DFT results

Q: What does PET-MAD-S 1.6 (machine-learned potential) give for Cd2Mg2SeS3 [C2]?
A: The enthalpy of formation is -1.22 eV per atom.

Q: What does hybrid DFT (HSE06) give for monoclinic Sc$_{2}$TeS$_{2}$ [Cc]?
A: The enthalpy of formation is -1.83 eV per atom.

Q: What does DFT (LDA) give for Ni3RhAl6 [Amm2]?
A: The DOS within ~0.4 eV of E$_{F}$ is 0.350 states/eV per atom.

Q: What does DFT (r2SCAN) give for orthorhombic Zr$_{3}$MoRu$_{2}$Si$_{3}$ [Amm2]?
A: The DOS within ~0.2 eV of E$_{F}$ is 0.323 states/eV per atom.

Task: estimate the DFT (r2SCAN) result for zircon-type hafnium(IV) silicate (P = 10 GPa) (remark: without LO-TO splitting).
Answer: highest optical phonon frequency at Γ 1085 cm-1
Experimentally, HfSiO4 (I41/amd) at ambient pressure has a highest zone-centre phonon of 1022 cm⁻¹ (powder, Raman spectroscopy).

Task: estimate the optB86b-vdW result for rhombohedral B$_{4}$PSb$_{3}$ [R3m] (remark: doubtful: it includes the strain energy of another functional's geometry).
Answer: enthalpy of formation 0.29 eV per atom

Task: estimate the DFT (r2SCAN) result for Ca2PdNiZn [Imm2] (at 20 GPa) (remark: without LO-TO splitting).
Answer: highest optical phonon frequency at Γ 300 cm-1

Task: estimate the DFT (PBEsol) result for cubic TaVMoCu [F$\bar{4}$3m] (remark: without LO-TO splitting).
Answer: highest optical phonon frequency at Γ 225 cm-1

Q: What does PET-OMat-S (machine-learned potential) give for tetragonal Hf$_{2}$MnAu [P4/mmm]?
A: The elastic constant C$_{44}$ is 44.88 GPa, the isotropic Poisson ratio (VRH) is 0.351, the longitudinal sound speed in the polycrystalline material is 3.780 km/s, the speed of sound (shear waves, polycrystal) is 1.811 km/s and the Debye temperature Θ$_{D}$ from the average sound velocity is 232.7 K.

Q: What does PET-OMAD-S (machine-learned potential) give for B19 MoRh?
A: The shear modulus (VRH average) is 108.3 GPa, the aggregate Young's modulus Y (VRH) is 283.6 GPa, the isotropic Poisson ratio (VRH) is 0.310, the longitudinal sound speed in the polycrystalline material is 5.822 km/s, the speed of sound (shear waves, polycrystal) is 3.057 km/s and the Debye temperature Θ$_{D}$ from the average sound velocity is 419.8 K.

Q: What does DFT (r2SCAN) give for monoclinic AgGaSe$_{2}$O$_{8}$ [C2/m]?
A: The min. optical phonon freq. at Γ (imag. as negative) is 47.61 cm-1, the directionally averaged lattice thermal conductivity κ$_{L}$ at 300 K is 1.279 W/(m K) and the κ$_{l}$,avg (300 K, no isotope scattering) is 1.282 W/(m K).

Q: What does DSH+SOC give for Ag5BrI4 [I4/mmm] (+2% biaxial strain in the (110) plane, other dimensions held)?
A: The calculated VBM–CBM gap is 2.39 eV.

Q: What does DFT (LDA) give for hexagonal Ta$_{4}$Mo$_{3}$ [P6/mmm]?
A: The mean atomic volume is 16.8 Å³/atom.

Q: What does G0W0+BSE give for cubic Cs$_{2}$RbAlF$_{6}$ [Fm$\bar{3}$m]?
A: The lowest direct exciton binding energy is 1.282 eV and the refractive index at 589 nm including excitonic effects is 1.490.

Q: What does DFT (r2SCAN) give for orthorhombic potassium iodate (KIO$_{3}$) [Pmn2$_{1}$]?
A: The mass per unit volume is 3.994 g/cm^3, the average nearest-neighbour interatomic distance is 2.045 angstrom, the unit-cell parameter a is 6.240 angstrom, the length of lattice vector b is 4.448 angstrom, the cell parameter along the c axis is 6.411 angstrom and the mean bond length at the K site for 12-fold coordination is 3.189 angstrom.
Measurements on KIO3 (monoclinic) find a density of 3.93 g/cm³ (305 K).

Q: What does HISS+SOC give for rhombohedral In$_{3}$Ga$_{3}$Al$_{2}$N$_{8}$ [R3m]?
A: The calculated E$_{g}$ (direct) is 2.082 eV.